Simulation summary

r2SCAN predicts that Ca2IrNi3P4 in P-4m2, No. 115 (pressure: 4 GPa) has a unit-cell parameter a of 3.927 Å, a c-axis lattice parameter of 9.273 Å, a crystal density of 6.646 g/cm³, a mean distance to the closest neighbouring atom of 2.409 Å, a minimum distance from P to its nearest neighbors of 2.239 Å and a maximum first-shell bond length around phosphorus of 2.358 Å.
PBEsol predicts that VSnS3Se in Ima2, No. 46 (biaxially strained by -2% in the (001) plane) has a unit-cell parameter a of 7.598 Å, a unit cell dimension b of 10.08 Å, a c-axis lattice parameter of 6.595 Å, a crystal density of 4.534 g/cm³, a mean distance to the closest neighbouring atom of 2.392 Å and a minimum distance from Se to its nearest neighbors of 2.516 Å.
r2SCAN gives ordered Sc4Pt2CuZn0.5Cd0.5 in P2/m, No. 10 (biaxially strained by -1.6% in the (001) plane) a unit-cell parameter a of 7.943 Å, a unit cell dimension b of 4.595 Å, a c-axis lattice parameter of 8.183 Å, a crystal density of 8.482 g/cm³, a mean distance to the closest neighbouring atom of 2.778 Å and a minimum distance from Pt to its nearest neighbors of 2.764 Å.
r2SCAN predicts that rutile tungsten(IV) oxide in P4_2/mnm, No. 136 (pressure: 3 GPa) has a unit-cell parameter a of 4.965 Å, a c-axis lattice parameter of 2.676 Å, a crystal density of 10.87 g/cm³, a mean distance to the closest neighbouring atom of 1.963 Å, a minimum distance from O to its nearest neighbors of 1.963 Å and a maximum first-shell bond length around oxygen of 2.046 Å. Experimentally, WO2 (δ, P21/c) at ambient pressure has a density of 10.82 g/cm³ (theoretical (X-ray) density).
PBEsol predicts that EuSrTi2O6 in I-42m, No. 121 (pressure: 6 GPa) has a unit-cell parameter a of 5.396 Å, a c-axis lattice parameter of 7.781 Å, a crystal density of 6.323 g/cm³, a mean distance to the closest neighbouring atom of 2.052 Å, a minimum distance from Sr to its nearest neighbors of 2.536 Å and a maximum first-shell bond length around strontium of 2.939 Å.
r2SCAN+rVV10 gives TaSn3S2Se6 in P3m1, No. 156 a unit-cell parameter a of 3.712 Å, a c-axis lattice parameter of 24.71 Å, a crystal density of 6.055 g/cm³ and a mean distance to the closest neighbouring atom of 2.640 Å.
r2SCAN gives In3Al2BP6 in P3m1 (at 6 GPa) a unit-cell parameter a of 3.831 Å, a c-axis lattice parameter of 19.11 Å, a crystal density of 4.068 g/cm³, a mean distance to the closest neighbouring atom of 2.285 Å, a minimum distance from B to its nearest neighbors of 1.917 Å and a maximum first-shell bond length around boron of 1.917 Å.
HSE06 gives Ru4Si3Ge in R3 a unit-cell parameter a of 6.648 Å, a c-axis lattice parameter of 8.246 Å, a crystal density of 8.858 g/cm³, a mean distance to the closest neighbouring atom of 2.380 Å, a minimum distance from Ge to its nearest neighbors of 2.407 Å and a maximum first-shell bond length around germanium of 2.944 Å.
r2SCAN predicts that Ga3B3As4Sb2 in P3m1, No. 156 (biaxially strained by -2.4% in the (0001) plane) has a unit-cell parameter a of 3.721 Å, a crystal density of 5.667 g/cm³, a mean distance to the closest neighbouring atom of 2.263 Å and a minimum distance from Sb to its nearest neighbors of 2.279 Å.
HSE06+D3 predicts that CH5NS2 in Pc (at 4 GPa) has a unit-cell parameter a of 3.776 Å, a unit cell dimension b of 5.186 Å, a c-axis lattice parameter of 9.965 Å, a crystal density of 1.620 g/cm³, a mean distance to the closest neighbouring atom of 1.184 Å and a mean first-shell distance at the S site of 1.659 Å.
r2SCAN predicts that KBe4As3 in P4/mmm, No. 123 has a unit-cell parameter a of 3.766 Å, a c-axis lattice parameter of 9.830 Å, a crystal density of 3.571 g/cm³ and a mean distance to the closest neighbouring atom of 2.420 Å.
r2SCAN predicts that Ag2CdSnSe2Te2 in Fmm2, No. 42 has a unit-cell parameter a of 8.718 Å, a unit cell dimension b of 8.962 Å, a c-axis lattice parameter of 12.65 Å, a crystal density of 5.779 g/cm³ and a mean distance to the closest neighbouring atom of 2.666 Å.
HSE06 predicts that La2AgAuO4 in P-1 (-1% uniaxial strain along [010]) has a unit-cell parameter a of 3.862 Å, a unit cell dimension b of 4.395 Å, a c-axis lattice parameter of 8.608 Å, a crystal density of 7.360 g/cm³, a mean distance to the closest neighbouring atom of 2.217 Å and a minimum distance from O to its nearest neighbors of 2.020 Å.
HSE06 gives t-zirconium oxide a unit-cell parameter a of 3.591 Å, a c-axis lattice parameter of 5.198 Å, a crystal density of 6.106 g/cm³, a mean distance to the closest neighbouring atom of 2.073 Å, a minimum distance from Zr to its nearest neighbors of 2.073 Å and a maximum first-shell bond length around zirconium of 2.073 Å. Measurements on it find a = 5.11 Å (tetragonal, face-centred fluorite-type cell) and a density of 6.1 g/cm³ (tetragonal, theoretical density).
r2SCAN gives Pd5SnGe in P4/mmm, No. 123 a unit-cell parameter a of 4.020 Å, a c-axis lattice parameter of 6.993 Å, a crystal density of 10.63 g/cm³ and a mean distance to the closest neighbouring atom of 2.598 Å.
HSE06+D3 gives ordered Ga0.75Al0.25Te0.25Se0.75 in P3m1, No. 156 (pressure: 2 GPa) a unit-cell parameter a of 3.792 Å, a c-axis lattice parameter of 31.78 Å, a crystal density of 5.041 g/cm³, a mean distance to the closest neighbouring atom of 2.467 Å, a minimum distance from Al to its nearest neighbors of 2.448 Å and a maximum first-shell bond length around aluminum of 2.585 Å.
r2SCAN+D3(BJ) predicts that V2Se3 in C2/m, No. 12 (ε_[010] = +0.8%, uniaxial) has a unit-cell parameter a of 12.97 Å, a unit cell dimension b of 3.222 Å, a c-axis lattice parameter of 11.33 Å, a crystal density of 5.780 g/cm³, a mean distance to the closest neighbouring atom of 2.457 Å and a minimum distance from Se to its nearest neighbors of 2.427 Å.
rVV10 predicts that C26H12F6N2S4 in P-1, No. 2 has a unit-cell parameter a of 6.034 Å, a unit cell dimension b of 8.068 Å, a c-axis lattice parameter of 23.23 Å, a crystal density of 1.789 g/cm³ and a mean distance to the closest neighbouring atom of 1.265 Å. In the lab, C26H12F6N2S4 (P-1) shows a = 6.051, b = 8.183, c = 23.268 Å (single crystal, single-crystal X-ray diffraction, on the paper's own axes).
HSE06 gives beta-manganese(IV) oxide in P4_2/mnm, No. 136 (biaxially strained by +1.5% in the (001) plane) a unit-cell parameter a of 4.434 Å, a c-axis lattice parameter of 2.831 Å, a crystal density of 5.186 g/cm³, a mean distance to the closest neighbouring atom of 1.869 Å, a minimum distance from Mn to its nearest neighbors of 1.869 Å and a maximum first-shell bond length around manganese of 1.915 Å. In experiments on unstrained MnO2 (pyrolusite, P42/mnm), the density is 5.026 g/cm³ (given as specific gravity). In experiments on unstrained MnO2 (β, rutile type, P42/mnm), a = 4.396, c = 2.871 Å.
r2SCAN+D3(BJ) predicts that AsSe in C2/c (at 3 GPa) has a unit-cell parameter a of 9.953 Å, a unit cell dimension b of 8.703 Å, a c-axis lattice parameter of 9.067 Å, a crystal density of 5.371 g/cm³, a mean distance to the closest neighbouring atom of 2.378 Å and a mean Se-site bond distance (CN = 2) of 2.381 Å. As measured, AsSe (monoclinic, P21/c) at ambient pressure has a density of 4.811 g/cm³.
r2SCAN+D3(BJ) gives Hf2TiS6 in R-3 (at 2 GPa) a unit-cell parameter a of 6.106 Å, a c-axis lattice parameter of 16.85 Å, a crystal density of 5.468 g/cm³, a mean distance to the closest neighbouring atom of 2.451 Å and a mean Ti-site bond distance (CN = 6) of 2.434 Å.
HSE06 predicts that Ba4Ta2O9 in P63/m has a unit-cell parameter a of 6.093 Å, a c-axis lattice parameter of 16.51 Å, a crystal density of 6.604 g/cm³, a mean distance to the closest neighbouring atom of 2.148 Å, a minimum distance from Ta to its nearest neighbors of 1.891 Å and a maximum first-shell bond length around tantalum of 1.891 Å. Experimentally, Ba4Ta2O9 (P63/m) has a = 6.189, c = 16.128 Å (diffraction).
HSE06 predicts that strontium zincate in R-3m, No. 166 (biaxially strained by +1% in the (10-10) plane) has a unit-cell parameter a of 3.809 Å, a c-axis lattice parameter of 18.20 Å, a crystal density of 3.992 g/cm³, a mean distance to the closest neighbouring atom of 1.955 Å, a minimum distance from O to its nearest neighbors of 1.759 Å and a maximum first-shell bond length around oxygen of 1.759 Å.
r2SCAN predicts that Zn5Al2 in I4/mmm (at 2.5 GPa) has a unit-cell parameter a of 3.461 Å, a c-axis lattice parameter of 17.58 Å, a crystal density of 6.005 g/cm³, a mean distance to the closest neighbouring atom of 2.505 Å and a mean Zn-site bond distance (CN = 14) of 2.919 Å.